Computed values

Compound  Space group  Case  Functional  Remark  Calculated E_g (direct) [eV]  expt.
SnPtS4  C2/m, no. 12  (001) plane strained biaxially by -1.5%  GW (G₀W₀@PBE)  -  1.975  -
γ-GaSe  R3m  +2% biaxial strain in the (0001) plane, other dimensions held  HSE06@PBE  -  1.232  unstrained GaSe (R3m): band gap 2.0 eV
Mg2HfZrO6  P4/mmm, no. 123  -  PBEsol  -  1.072  -
Mg3ZnO4  Cmmm, no. 65  ε_[010] = -0.8%, uniaxial  HSE06@PBE  -  5.079  -
GeSi3O8  P3  +2.4% biaxial strain in the (0001) plane  AM05  -  4.516  -
MgCdSSe  R3m, no. 160  -  HSE06@PBE  -  2.609  -
W2S3Se  -  sheet, -0.5% uniaxial strain in its plane, at right angles to a shortest lattice vector  HSE06  -  2.478  -
YSc2Al3N6  C2/m, no. 12  -  HSE06  -  1.831  -
LuCuO2  R-3m, no. 166  pressure: 1.5 GPa  PBEsol  -  2.684  -
4H-ZnS  P63mc  -  HSE06@PBE  -  3.450  band gap 3.85 eV (4H)
Y2InGaO6  P-6m2  at 6 GPa  LDA  -  2.776  -
Ga2PAs  Cm, no. 8  under biaxial strain of +3.6% in the (010) plane, other dimensions fixed  revPBE  -  0.378  GaP0.5As0.5 (alloy, F-43m): smallest direct gap 2.04 eV (polycrystal, 1e+17 carriers per cm³, 300 K, electroreflectance)
TaO2F  P4/mmm, no. 123  -3.6% strain along [001], no Poisson relaxation  HSE06@PBE  -  4.309  unstrained TaO2F (Pm-3m): optical gap 4.1 eV (powder, diffuse reflectance)
KCsClI  P4/mmm, no. 123  -  LDA+U  -  3.719  -
Mo2Se3Te  P3m1, no. 156  (0001) plane strained biaxially by -2%  GW (G₀W₀@PBE)  doubtful  1.297  Mo2Se3Te (alloy, P63/mmc): optical gap 1.42 eV (1 layer, photoluminescence peak)
HfTeF2  P4/mmm  -2% biaxial strain in the (001) plane  TPSS  doubtful: the gap is so narrow that the bands may be crossed or inverted  0.168  -
GaAlAsSb  P3m1, no. 156  (0001) plane strained biaxially by +2%  optB88-vdW  doubtful: the gap is so narrow that the bands may be crossed or inverted  0.034  -
monoclinic In2Ge2O7  -  pressure: 3 GPa  r2SCAN  -  2.845  In2Ge2O7 (C2/m) at ambient pressure: band gap 4.43 eV
MoSSe  -  sheet, +1% biaxial strain in its plane  PBE0@PBE  -  2.600  -
wurtzite GaP  -  (0001) plane strained biaxially by +3%  GW (G₀W₀@PBE)  -  1.282  GaP (P63mc): band gap 2.19 eV (nanostructure, film, 10 K, photoluminescence excitation)
YN  Fm-3m  on the lattice of LuN  HSE06  -  1.304  unstrained YN (Fm-3m): smallest direct gap 1.45 eV (powder, optical absorption edge)
Ga2Al3P3As2  R3m, no. 160  under biaxial strain of +1.5% in the (0001) plane, other dimensions fixed  PBEsol+D3  -  1.081  -
ZrC  P6_3mc, no. 186  -  HSE06@PBE  -  1.377  -
HfZrO4  P-4m2, no. 115  ε_[001] = -1.5%, uniaxial  AM05  -  4.176  -